Calculations on Ge2Si (I-4m2) with GGA-PBEsol yield a lowest optical phonon at the zone centre (negative if imaginary) of 78.13 cm⁻¹. Calculations on Sb$_2$RuFeO$_6$ (#12) (at 20 GPa) with GGA-PBE yield a density of states within about 0.2 eV of the Fermi level of 0.661 states/eV per atom and a spin polarisation near the Fermi level of -44.02 %. With GGA-PBE, we obtain for Ge$_2$Sc$_2$Te$_5$ (#164) (P-3m1 order with 0% unlike pairs) (remark: doubtful: it includes the strain energy of another functional's geometry) an energy relative to the P-3m1 order with 29% unlike pairs of 85.05 meV/atom. With LDA, we obtain for sinoite (Si$_2$N$_2$O) a longest distance from N to its first shell of neighbours of 1.723 Å. With r²SCAN, we obtain for a two-dimensional (2D) nanosheet of SnWS$_3$Se a density of states within about 0.2 eV of the Fermi level of 0.266 states/eV per atom. With MS2, we obtain for zinc blende SiGe (-0.8% biaxial strain in the (110) plane) a volume of 21.1 Å³ per atom. With PET-OMat-S (machine-learned potential), we obtain for GaIn$_2$As$_2$P$_5$ (#160) a volume of 24.0 Å³ per atom. Calculations on SnCuSi2O6 (C2/c) with SevenNet-0 (machine-learned potential) yield a formation energy of -2.01 eV per atom. With MACE-MPA-0 (machine-learned potential), we obtain for WNb$_6$ intermetallic (#69) a volume of 17.9 Å³ per atom. Calculations on AlGa$_3$Sb$_2$As$_2$ (#115) with PBEsol0 yield a calculated band gap of 1.60 eV. With PET-OMat-S (machine-learned potential), we obtain for AlAgSb$_4$O$_{12}$ (#10) (+4.5% shear strain between [100] and [010]) an energy relative to the unstrained cell of 2.805 meV/atom and a shear stress of 1.560 GPa. With rSCAN, we obtain for silver lead tin sulfide (Ag$_2$PbSnS$_5$) (#156) (remark: doubtful: it includes the strain energy of another functional's geometry) a formation energy of -0.22 eV per atom. With LDA (VWN), we obtain for GaBiPSb (#25) a calculated band gap of 0.00 eV. Calculations on MoW$_3$S$_5$Se$_3$ (#6) (at 6 GPa) with GFN1-xTB (tight binding) yield a hole mass (harmonic mean over directions) of 0.533 m_e. Calculations on Hf2Zr2TiN5 (Immm) (-3% biaxial strain in the (010) plane) with GGA-PBEsol yield a density of states within about 0.2 eV of the Fermi level of 0.307 states/eV per atom, an energy relative to the unstrained cell of 46.59 meV/atom and a mean in-plane stress, positive in tension of -23.90 GPa. With PET-OMat-S (machine-learned potential), we obtain for titanium silicide (TiSi) (#65) a volume of 14.6 Å³ per atom. With PET-MAD-S 1.6 (machine-learned potential), we obtain for MoHfGaAlO$_8$ (#8) (+2.4% biaxial strain in the (010) plane) a volume of 12.7 Å³ per atom. Calculations on InAl7N8 (P3m1) (-1% biaxial strain in the (10-10) plane) with GGA-PBEsol yield a volume of 10.9 Å³ per atom. Calculations on GaB$_5$N$_3$P$_3$ (#38) with PBE+D3(BJ) yield a lowest optical phonon at the zone centre (negative if imaginary) of -209.6 cm⁻¹. With MACE-MPA-0 (machine-learned potential), we obtain for yttrium bismuth niobium oxide (Y$_2$BiNbO$_7$) (#74) a shear modulus (Hill average) of 72.44 GPa, a Young's modulus (Hill average) of 187.0 GPa, a Poisson's ratio (Hill average) of 0.291, a longitudinal speed of sound in a polycrystal of 6.273 km/s, a transverse speed of sound in a polycrystal of 3.406 km/s and an elastic Debye temperature of 466.1 K. With Stillinger-Weber (force field), we obtain for Cd3Zn2S5 (R3m) (-2% uniaxial strain along [11-20]) a volume of 22.4 Å³ per atom. Calculations on Nb$_4$TiC$_2$N$_3$ (#160) with GGA-PBEsol yield a density of 7.678 g/cm³, a mean distance to the nearest neighbour of 2.172 Å, a lattice constant a of 3.086 Å, a lattice constant c of 38.19 Å and a mean distance from the Ti site to its 6 nearest neighbours of 2.157 Å. Calculations on W2TeMoO12 (Pmmm) (at 1.5 GPa) with GGA-PBEsol yield a lattice constant a of 3.789 Å, a lattice constant b of 7.572 Å, a lattice constant c of 7.576 Å, a density of 5.983 g/cm³, a mean distance to the nearest neighbour of 1.891 Å and a shortest distance from Te to its first shell of neighbours of 1.895 Å. Calculations on sodium tantalum oxide (NaTa$_2$O$_5$) (#65) with MACE-MPA-0 (machine-learned potential) yield a volume of 12.6 Å³ per atom. With rev-vdW-DF2, we obtain for Al2B4N3As3 (P3m1) (on the lattice of Al2B4N3P3) a mean distance to the nearest neighbour of 1.903 Å and a mean distance from the As site to its first shell of neighbours of 2.755 Å. With GGA-PBEsol, we obtain for scandium nickel phosphide (ScNiP) (#216) a mean electron effective mass of 1.10 electron masses. With LDA, we obtain for GeSiO$_4$ (#31) a mean electron effective mass of 0.39 electron masses. Calculations on tantalum niobium carbide (TaNb$_3$C$_4$) (#12) with GGA-PBE yield a density of states within about 0.2 eV of the Fermi level of 0.362 states/eV per atom. Calculations on silver bismuth oxide (AgBiO$_2$) (#26) (-1% biaxial strain in the (001) plane) with HSE06@PBE yield a calculated band gap of 1.56 eV. With GGA-PBEsol, we obtain for SnGeSi$_6$ (#111) (at 6 GPa) a lattice constant a of 5.477 Å, a lattice constant c of 5.481 Å, a density of 3.635 g/cm³ and a mean distance to the nearest neighbour of 2.350 Å. When unstrained FeBiO3 (R3c) is measured, the volume is 12.48 Å³/atom (diffraction). Calculations on rhombohedral FeBiO$_3$ (#161) (+2% uniaxial strain along [0001]) with GGA-PBEsol yield a volume of 12.3 Å³ per atom. When unstrained ZrO2 (Pca21) is measured, the volume is 11.28 Å³/atom (diffraction). Calculations on ferroelectric orthorhombic ZrO$_2$ (+0.5% biaxial strain in the (001) plane) with GGA-PBE yield a volume of 11.8 Å³ per atom.